{"compound": "vanadium indium aluminum oxide VIn2AlO6", "space_group": "No. 146", "method": "DFT-HSE06", "largest spin moment on one atom [μB]": 1.857}
{"compound": "indium gallium aluminum antimonide InGaAlSb3", "space_group": "No. 1", "system": "P1 order", "method": "SevenNet-0 (machine-learned potential)", "transverse speed of sound in a polycrystal [km/s]": 1.535, "elastic Debye temperature [K]": 168.7}
{"compound": "Fe-Ir-Zn compound FeIr2Zn", "space_group": "No. 166", "system": "spins tetrahedral", "method": "AM05", "net moment [μB per atom]": 0.00}
{"compound": "lanthanum manganese germanide LaMnGe", "space_group": "No. 59", "system": "spins up-down-up-down", "method": "HISS", "computed band gap [eV]": 0.00}
{"compound": "rubidium beryllium arsenide RbBeAs", "space_group": "No. 194", "system": "on the lattice of RbBeP", "method": "DFT-HSE06", "computed smallest direct gap [eV]": 1.339, "shear modulus (Hill average) [GPa]": 36.06, "Young's modulus (Hill average) [GPa]": 89.55, "elastic constant C11 [GPa]": 148.0, "elastic constant C12 [GPa]": 46.93, "elastic constant C13 [GPa]": 14.19}
{"compound": "BaCaCu8As4", "space_group": "C2/m", "method": "DFT-PBEsol", "volume [Å³ per atom]": 16.8}
{"compound": "SnMg4SiO8", "space_group": "No. 156", "method": "DFT-r2SCAN", "volume [Å³ per atom]": 11.2}
{"compound": "WSBr4", "space_group": "No. 2", "method": "rev-vdW-DF2", "volume [Å³ per atom]": 28.7, "measured": "WSBr4 (P21/c): volume 29.21 Å³/atom (diffraction)"}
{"compound": "Ca-Pt-Zn-Sn compound CaPt2ZnSn", "space_group": "No. 129", "method": "PET-OMat-S (machine-learned potential)", "energy of formation [eV per atom]": -0.70}
{"compound": "strontium calcium iron nitride SrCaFeN2", "space_group": "No. 12", "method": "DFT-PBEsol", "net moment [μB per atom]": 0.00}
{"compound": "lead zinc tin sulfide Pb2ZnSnS4", "space_group": "No. 166", "method": "DFT-PBEsol", "remark": "without LO-TO splitting", "top optical phonon [cm⁻¹]": 249}
{"compound": "S", "space_group": "P3221", "system": "+4.5% biaxial strain in the (11-20) plane", "method": "HSE06+D3", "computed smallest direct gap [eV]": 3.069, "hole mass (harmonic mean over directions) [m_e]": 1.450, "energy relative to the unstrained cell [meV/atom]": 22.33, "mean in-plane stress, positive in tension [GPa]": 2.907}
{"compound": "Ru-Ga compound RuGa", "space_group": "No. 71", "method": "DFT-r2SCAN", "remark": "doubtful", "shear modulus (Hill average) [GPa]": 75.60, "Young's modulus (Hill average) [GPa]": 201.7, "Poisson's ratio (Hill average)": 0.334, "longitudinal speed of sound in a polycrystal [km/s]": 5.515, "transverse speed of sound in a polycrystal [km/s]": 2.755, "elastic Debye temperature [K]": 379.7}
{"compound": "tantalum selenide Ta2Se3", "space_group": "No. 11", "system": "-3% biaxial strain in the (001) plane", "method": "DFT-PBEsol", "volume [Å³ per atom]": 18.7}
{"compound": "CsGeBi", "space_group": "No. 186", "method": "SCAN", "energy of formation [eV per atom]": -0.22}
{"compound": "ruthenium silicide Ru3Si", "space_group": "No. 225", "method": "DFT-r2SCAN", "remark": "doubtful: the cell is unstable against strain in DFT", "elastic constant C11 [GPa]": 246.3, "elastic constant C12 [GPa]": 252.0, "elastic constant C44 [GPa]": 103.6}